Computed values

Within SCAN, rutile WO$_{2}$ in #136 is found to have a DOS near E$_{F}$ (about ±0.2 eV) of 0.247 states/eV per atom. Sn5S2Se2Te in Imm2 (-0.75% biaxial strain in the (010) plane) was studied in PET-OMat-S (machine-learned potential), where its volume equals 27.6 Å^3/atom. Within PET-OMat-S (machine-learned potential), KMnSb in P4/nmm is found to have a volume of 30.9 Å^3/atom. As measured, it has a volume of 29.00 Å³/atom (diffraction). BaMgTe2O7 in Ama2 (-3% uniaxial strain along [100]) was studied in DFT (PBEsol), where its electron band mass equals 1.07 m_0. Within GFN1-xTB (tight binding), SiGe in Pmna (-3% biaxial strain in the (001) plane) is found to have a lowest optical phonon frequency at Γ (imaginary shown as negative) of 59.87 cm⁻¹. Within DFT-LDA, wurtzite CuI in #186 is found to have a volume of 26.0 Å^3/atom. Experiment gives it a volume of 28.51 Å³/atom (diffraction). calcite-type FeBO$_{3}$ in #167 (+0.8% axial strain in the [0001] direction) was studied in r2SCAN meta-GGA (remark: not the ground state), where its average strain perpendicular to the loading direction equals -0.174 %. Within EAM (force field), Al$_{4}$Ni$_{15}$Ti in #123 (+1.5% equibiaxial strain in (110)) is found to have a volume of 12.4 Å^3/atom.